Task: estimate the DFT (LDA) result for a free-standing 2D crystal of PbTiCl6 (space group R3) (2L) (remark: doubtful).
Answer: EA 5.97 eV

Q: What does RPBE+D3 give for As substituting for Te in InGaSeTe (space group P-6m2) (1 in 8) (remark: doubtful: it includes the strain energy of another functional's geometry)?
A: The energy of substitution is 0.82 eV.

Measurements on GaS (3-layer polytype, R-3m) find a band gap of 2.55 eV (film, room-temperature photoluminescence).
Q: What does PBE+D3(BJ) give for a neutral S vacancy in GaS (space group R-3m) (under +2.4% of biaxial strain in the (0001) plane, 52-atom cell)?
A: The theoretical max. energy gap near EF is 0.749 eV and the theoretical highest occupied to lowest unoccupied eigenvalue gap is 0.749 eV.

Q: What does DFT-PBEsol give for a (110) film of VPtSi (about 8 Å thick (on the ordered crystal's own axes), with Nb for the outermost Si)?
A: The density of states N(E) averaged over approximately EF ± 0.2 eV is 1.087 states/eV per atom, the spin polarization near the Fermi level is -9.29 % and the largest single-site spin moment (m_max) is 1.404 Bohr magnetons.

Q: What does DFT-r2SCAN give for a neutral Zn vacancy defect (Vac_Zn) in zinc(II) sulfide (ZnS) (space group I-4m2) ((001)-oriented, in-plane biaxial strain of -1.2%, supercell size 32 atoms) (remark: doubtful: the moment doesn't fit the electron count, so bands are partly filled on this k-mesh)?
A: The cell spin magnetic moment is 0.889 Bohr magnetons and the largest single-site spin moment (m_max) is 0.107 Bohr magnetons.

Task: estimate the MACE-MPA-0 (machine-learned potential) result for a neutral O vacancy defect (Vac_O) (2-fold site) in BaAl2B2O7 (space group R32) (48-atom cell, chemical potentials of the pure elements).
Answer: formation energy 5.81 eV

Q: What does DFT-PBE give for a (110) slab of ordered K0.5Rb0.5Au (space group Fm-3m) (t_film = 8.7 Å)?
A: The theoretical Eg^dir is 0.956 eV.

Q: What does DFT-PBEsol give for a neutral O vacancy defect (Vac_O) in delafossite CuRhO2 (referenced to the elemental phases, 28 atoms per supercell, biaxial ε∥ = +3% in (0001))?
A: The formation energy is 2.97 eV.

Task: estimate the DFT (LDA) result for a neutral Sn vacancy defect (Vac_Sn) in ordered Sn0.5Si0.5O2 (space group Cmmm) (biaxially strained by +1.5% in the (001) plane (tetragonal {001}), cell of 24 atoms) (remark: doubtful).
Answer: cell spin magnetic moment 0.000 Bohr magnetons

Task: estimate the HSE06@PBE result for a (100) slab of ordered Ga0.2Al0.8P (space group Imm2) (t_film = 3.9 Å).
Answer: theoretical band gap 3.04 eV

Q: What does mBJ give for CdHgTe2 (space group R3m)?
A: The theoretical max. energy gap near EF is 0.518 eV and the theoretical highest occupied to lowest unoccupied eigenvalue gap is 0.518 eV.

Task: estimate the DFT-PBEsol result for a (11-20) slab of Ti2OS2 (space group P-6m2) (t_film = 8.4 Å).
Answer: mean NN distance 2.156 angstrom, slab thickness between the outermost nuclei 7.049 angstrom and minimum nearest-neighbour distance 1.793 angstrom

Q: What does SevenNet-l3i5 (machine-learned potential) give for MgCdZn2O4 (space group Pm)?
A: The formation energy is -1.61 eV atom⁻¹.

Task: estimate the DFT-PBE result for the (100) surface of ZrHfO4 (space group I-4m2) (6.0 Å film).
Answer: theoretical band gap 3.64 eV

Experimentally, bulk GaP (zincblende, F-43m) has a smallest direct gap of 2.78 eV (300 K).
Task: estimate the PBE0@PBE result for a (110) slab of gallium(III) phosphide (GaP) (t_film = 9.6 Å).
Answer: theoretical Eg^dir 3.044 eV

Task: estimate the DFT (LDA) result for a (111) slab of actinium dihydride (AcH2) (space group Fm-3m) (t_film = 10.1 Å).
Answer: density of states N(E) averaged over approximately EF ± 0.2 eV 0.215 states/eV per atom

Q: What does DFT (LDA) give for HfSc3N4 (space group Pm-3m)?
A: The density of states N(E) averaged over approximately EF ± 0.4 eV is 0.153 states/eV per atom.

Task: estimate the DFT-PBEsol result for Ba2TiNbO6 (space group P4/mmm).
Answer: atomic volume 13.1 Å^3/atom

Task: estimate the AM05 result for HfZrSiGe (space group Pmn21) (remark: doubtful: it includes the strain energy of another functional's geometry).
Answer: formation energy -0.90 eV atom⁻¹

Task: estimate the MACE-MPA-0 (machine-learned potential) result for a (10-10) slab of InGaAlAs3 (space group P63mc) (t_film = 10.6 Å).
Answer: specific surface energy 0.47 J/m2

Task: estimate the DFT-PBEsol result for a (010) slab of VNbS4 (space group Cmmm) (t_film = 12.4 Å).
Answer: WF 5.36 eV

Task: estimate the WC result for a (001) slab of rock-salt lead(II) telluride (space group Fm-3m) (t_film = 6.4 Å).
Answer: specific surface energy 0.22 J/m2

In the lab, bulk PbSe (rocksalt, Fm-3m) shows a smallest direct gap of 0.29 eV (300 K, direct).
Q: What does HSE06@PBE give for the (001) surface of rock-salt PbSe (space group Fm-3m) (9.2 Å film)?
A: The theoretical Eg^dir is 1.244 eV.

Q: What does HSE06@PBE give for a (11-20) slab of ordered Cd0.5Zn0.5Te (space group R3m) (t_film = 6.8 Å)?
A: The theoretical band gap is 2.25 eV.

Task: estimate the DFT-PBEsol result for Sn2Pb6Se5Te3 (space group Pm).
Answer: cell parameter a 8.770 angstrom, unit-cell parameter b 4.375 angstrom, c-axis lattice parameter 12.43 angstrom, density 7.866 g cm⁻³, mean NN distance 3.018 angstrom and lattice angle β of the conventional cell 90.07 degrees

Experiment gives NaTl (Fd-3m) a formation enthalpy of -33.08 kJ/mol (298 K).
Task: estimate the PBE+D3(BJ) result for sodium thallide (NaTl) (space group Pm-3m) (remark: doubtful: it includes the strain energy of another functional's geometry).
Answer: formation energy -0.12 eV atom⁻¹

Q: What does PET-OMAD-S+D3(BJ) (machine-learned potential) give for Sb substituting for Sn (next to 6 Se) in TiSn3S4Se4 (space group P3m1) (1 in 9)?
A: The energy of substitution is 0.54 eV.

Q: What does DFT-PBEsol give for Mn substituting for Cu in wurtzite CuI (space group P63mc) (1 in 18)?
A: The energy of substitution is 1.45 eV.

Q: What does DFT-PBEsol give for a neutral Sr vacancy (7-fold site) in Sr3GaP3 (space group Cmce) (28-atom cell, from the pure elements)?
A: The formation energy is 4.52 eV.

Task: estimate the DFT-PBE result for a (101) slab of L10 NiFe (t_film = 16.5 Å).
Answer: WF 4.89 eV

Task: estimate the DFT-r2SCAN result for HfMoAs2 (space group Imm2).
Answer: density of states N(E) averaged over approximately EF ± 0.2 eV 0.171 states/eV per atom and average Fermi velocity 3.286 10⁵ m/s

Q: What does AM05 give for a (11-20) slab of ordered CdS0.75Se0.25 (space group P3m1) (t_film = 6.4 Å) (remark: doubtful: it includes the strain energy of another functional's geometry)?
A: The specific surface energy is 0.35 J/m2.